DFT results

When IrTiAs in F$\bar{4}$3m (at the lattice parameters of TiCoAs) is calculated with DFT-r2SCAN, the computed smallest direct gap is 2.345 eV.
We ran r2SCAN+D3(BJ) on MgLiSb in P6$_3$mc and found that its computed E$_{gap}$ is 1.51 eV.
We ran MACE-MPA-0 (machine-learned potential) on Au$_8$MnTi$_3$ in Immm and found that its G$_H$ is 63.05 GPa, its Hill-averaged Young's modulus is 167.8 GPa, its ω$_{max}$(Γ) of the simulation cell is 230.5 cm-1, its energy relative to the composition-weighted average of MnAu$_2$ and TiAu$_2$ in their I4/mmm forms is -5.822 meV per atom, its Voigt-Reuss-Hill Poisson ratio ν$_{VRH}$ is 0.331 and its speed of sound (longitudinal, polycrystalline) is 4.177 km/s.
When B2 RhGa in Pm-3m is calculated with DFT-PBEsol, the atomic volume is 13.4 Å3/atom. When RhGa (Pm-3m) is measured, the volume is 13.55 Å³/atom (diffraction).
When Ca$_2$CdSbBi in Cmc2$_1$ is calculated with DFT-PBEsol, the lowest zone-center optical phonon frequency (negative if imaginary) is 38.54 cm-1.
We ran WC on BiAuOSe in Cmme (at the lattice parameters of AuBiOS) and found that its computed E$_{gap}$ is 0.00 eV.
When Pb$_2$GeSe$_2$Te in P3m1 is calculated with DFT-r2SCAN (remark: without LO-TO splitting), the ω$_{max}$(Γ) is 166 cm-1.
When ScAl2 in P6/mmm is calculated with PET-OMAD-S (machine-learned potential) (remark: without LO-TO splitting), the ω$_{max}$(Γ) is 378 cm-1.
When NaCa₂AsO in P4/mmm, No. 123 is calculated with DFT-HSE06, the computed E$_{gap}$ is 1.70 eV.
We ran DFT-r2SCAN on Ti2NbMo3 in Pm and found that its lattice parameter a is 4.372 Å, its unit cell dimension b is 3.203 Å, its lattice constant c is 7.264 Å, its calculated density is 8.155 g/cm³, its mean NN distance is 2.713 Å and its average distance d$_{avg}$ from Nb to the 14 nearest atoms is 2.951 Å.
When PdAuCu in I4mm is calculated with DFT-PBEsol, the electrical resistivity at 300 K is 2.4 μΩ cm.
When NaSrBa$_2$ in P4mm is calculated with DFT-r2SCAN, the E$_f$ is 0.02 eV atom⁻¹.